Calculated properties

crystal & space group & case & expt. & functional & remark & cell volume per atom [Å³ per atom] \\
\hline
Ba2CaWS6 & I4/m & +2% biaxial strain in the (100) plane & - & PBEsol & - & 24.8 \\
rhombohedral Co$_{8}$NbTi$_{3}$ & R3m & +3% biaxial strain parallel to (11$\bar{2}$0) & - & MACE-MPA-0 (machine-learned potential) & - & 13.0 \\
rhombohedral Ni$_{3}$SeO$_{6}$ & R3 & - & - & SevenNet-0 (machine-learned potential) & not the ground state & 10.1 \\
rhombohedral SnCo$_{2}$CdO$_{6}$ & R3 & - & - & LDA & - & 10.2 \\
cubic Laves phase Pt$_{2}$Y & - & - & volume 18.12 Å³/atom (diffraction) & PBE & - & 19.0 \\
trigonal Sn$_{2}$GeSe$_{3}$ & P$\bar{3}$m1 & -2.25% biaxial strain parallel to (0001) & - & rev-vdW-DF2 & - & 26.0 \\
Ru (elemental ruthenium) & - & -1.5% biaxial strain parallel to (10$\bar{1}$0) & unstrained Ru (P63/mmc): volume 13.57 Å³/atom (diffraction) & EAM (force field) & - & 13.4 \\
trigonal AlBP$_{2}$ & P3m1 & - & - & PBE+D3 & - & 15.9 \\